Calculated properties

Within HSE06@PBE, α-alane (aluminum hydride) is found to have a calculated band-gap energy of 3.25 eV. As measured, it has an optical gap of 3.72 eV (powder, UV-vis diffuse reflectance absorption edge).